In experiments on unstrained SiO2 (P42/mnm), the optical gap is 8.75 eV (single crystal, 290 K, optical absorption threshold). high quartz (SiO2) (uniaxial strain ∥ [1-100]: +3%) was studied in HSE06, where its calculated smallest direct gap equals 7.527 eV. HfMnP (space group P4/nmm) was studied in AM05, where its density of states within about 0.2 eV of the Fermi level equals 0.471 states/eV per atom, its spin polarisation near the Fermi level equals -32.68 % and its largest spin moment on one atom equals 1.780 μB. FeIrNi2 (space group Pmm2) (at 6 GPa) was studied in PW91, where its density of states within about 0.2 eV of the Fermi level equals 1.277 states/eV per atom, its spin polarisation near the Fermi level equals -7.72 % and its largest spin moment on one atom equals 2.704 μB. As measured, unstrained Mn2V2O7 (alpha, triclinic, P-1) has an ordered moment of 5.19 μB (single crystal, for Mn, 4 K, single-crystal neutron diffraction refinement). Within r2SCAN, beta-Mn2V2O7 (space group C2/m) (uniaxial strain ∥ [100]: +1.5%) is found to have a largest spin moment on one atom of 4.381 μB, an energy relative to the unstrained cell of 0.645 meV/atom and a uniaxial stress, positive in tension of 1.063 GPa.